First-principles data

GGA-PBE run on ordered NiPtGe0.5Si1.5 (Pm, No. 6) finished: ρ_calc = 9.728 g/cm^3, mean nearest-neighbour (NN) spacing = 2.350 Å, a-axis length = 5.472 Å, cell parameter along the b axis = 3.491 Å, lattice parameter c = 5.938 Å, lattice angle β of the conventional cell = 90.36 degrees
GGA-PBE run on Sc2GaAl3N6 (P-1) finished: ρ_calc = 4.576 g/cm^3, mean nearest-neighbour (NN) spacing = 2.072 Å, a-axis length = 5.225 Å, cell parameter along the b axis = 6.767 Å, lattice parameter c = 7.410 Å
GGA-PBE run on WZ AsGa finished: volume = 23.8 Å^3/atom; vs observed: AsGa (F-43m): volume 22.59 Å³/atom (diffraction)
PET-OMat-S (machine-learned potential) run on NbNiSi6W (I4mm, No. 107) finished: Voigt–Reuss–Hill shear modulus = 79.95 GPa, VRH Young's modulus = 208.3 GPa, elastic modulus C11 = 280.1 GPa, elastic modulus C12 = 129.0 GPa, elastic modulus C13 = 85.69 GPa, elastic modulus C33 = 436.9 GPa
GGA-PBE run on Al2LaLuO6 (R32, No. 155) (remark: doubtful) finished: conduction-band effective mass = 1.67 m₀
r²SCAN run on La3AgGeS7 (P63), -1% biaxial strain in the (0001) plane finished: hole conductivity effective mass (directional harmonic mean) = 1.059 m₀, energy relative to the unstrained structure = 1.612 meV/atom, avg. in-plane stress (+ = tension) = -1.035 GPa
PET-OMat-S (machine-learned potential) run on S4SnTi, 2D form, biaxial in-plane strain ε = +1% finished: energy relative to the unstrained structure = 1.842 meV/atom, average in-plane stress (tensile positive) = 0.776 N/m
GGA-PBEsol run on Bi4SbO4I (C2/m) finished: Sb-site bond length averaged over the 4 nearest neighbours = 3.259 Å
r²SCAN run on CrMo5N8Zr2 (P2/m, No. 10), at p = 6 GPa finished: N(E) within ~0.4 eV of EF = 0.436 states/eV per atom
HSE run on S2Se2SnV, 2D form finished: net spin moment = 0.22 μ_B/atom
r²SCAN+rVV10 run on B5GaN3Sb3 (P3m1, No. 156), at p = 4.5 GPa finished: N(E) within ~0.4 eV of EF = 0.207 states/eV per atom
GGA-PBE run on InLiNa2P2 (P-4m2, No. 115) (remark: without LO-TO splitting) finished: top zone-centre optical mode = 360 cm-1